Simulation summary

Crystal; Space group; System; measured; Method; Remark; Mean atomic volume [A^3/atom]
TaAuGa2; P4/mmm; -; -; hybrid DFT (HSE06); -; 16.2
Ge2Ir; #225; -; -; sX-LDA; -; 16.7
CdPt5Pd2; I4/mmm; -; -; MACE-MPA-0 (machine-learned potential); -; 15.9
CuInSTe; #160; -; -; optB88-vdW; -; 27.0
Ag7Al3; C2/m; -; -; SevenNet-l3i5 (machine-learned potential); -; 17.2
O2SYb2; #164; under 3 GPa pressure; -; LAK; -; 15.4
CaCuSb; P63/mmc; -; volume = 23.29 Å³/atom (diffraction); vdW-DF-cx; -; 22.7
Ti2Tl3; Fdd2; -; -; DFT (PBEsol); -; 20.8
ErSnZn; #194; -; -; DFT (r2SCAN); -; 22.2
1T-S2Ti; -; -; volume = 18.96 Å³/atom (diffraction); GFN1-xTB (tight binding); doubtful: it relaxed to a cell whose proportions differ from the given one's by over 8%; 17.3
Hf2Se3Te3V; #156; -; -; rev-vdW-DF2; -; 25.7
AlB2InP4; #156; -; -; DFT (PBEsol); -; 16.7
In3S4; #166; -; In3S4 (Fd-3m): volume = 22.02 Å³/atom (diffraction); vdW-DF-cx; -; 22.3
As4Mg2SiSn; #82; +2% biaxial strain parallel to (100); -; hybrid DFT (HSE06); -; 25.8
HfS3Zr; #12; +0.8% [100] uniaxial strain; -; DFT (r2SCAN); -; 20.2
C14H10; P21; at 1.5 GPa; C14H10 (P21) at ambient pressure: volume = 10.09 Å³/atom (diffraction); rVV10; -; 8.7
GePt3Y; #99; -; -; DFT (r2SCAN); -; 18.6
Al8Ga4La2NiPt; #139; -; -; vdW-DF3-opt1; -; 18.3
Mo2W5; #166; -; -; EAM (force field); -; 15.9
CdSbS2Cl; C2/m; -; CdSbS2Cl (Pnma): volume = 23.80 Å³/atom (293 K, diffraction); hybrid DFT (HSE06); -; 24.7
AlB2P2Sb; #156; -; -; DFT (r2SCAN); -; 16.8
BaN2Zr; #166; -; -; DFT (r2SCAN); -; 15.9
K3InF6; I4/m; -; K3InF6 (Fd-3): volume = 17.36 Å³/atom (diffraction); hybrid DFT (HSE06); -; 18.2
Au6CsFrSe4; #12; +0.8% biaxial strain parallel to (010); -; hybrid DFT (HSE06); -; 35.1